DFT results

Mg$_{3}$ZnS$_{3}$O [No. 38] by SevenNet-0 (machine-learned potential) -> cell volume per atom 17.1 Å³ per atom
iron (Fe) [No. 139], neutral interstitial boron atom, 32-atom cell by PBE -> maximum displacement of a host atom from its unrelaxed position 0.183 angstrom
W3Mo [Immm], (010) surface, 9.0 Å film by PBE -> surface energy σ 3.14 J/m^2
vacancy-ordered double perovskite cesium tellurium iodide by r²SCAN -> a 11.90 angstrom, theoretical density 4.556 g/cm3, average nearest-neighbor distance 3.234 angstrom, minimum interatomic distance 2.957 angstrom; vs experimental value: a = 11.7 Å (K2PtCl6 type, X-ray powder diffraction), density 4.7 g/cm³ (cubic)
ZrTiSi$_{4}$ [No. 22] by PBE -> cell volume per atom 15.5 Å³ per atom
YSc$_{2}$InN$_{4}$ [No. 119] by PET-MAD-S 1.6 (machine-learned potential) -> C$_{44}$ 136.0 GPa
hexagonal cadmium telluride, (11-20) slab, 11.6 Å film by HSE06@PBE -> calculated energy band gap 2.03 eV; vs experimental value: CdTe (wurtzite, P63mc): band gap 1.53 eV (nanostructure, micro-photoluminescence)
SnPt$_{2}$S$_{2}$Se$_{4}$ [No. 5], isolated sheet, 1 layer by PBEsol -> ionisation energy 5.96 eV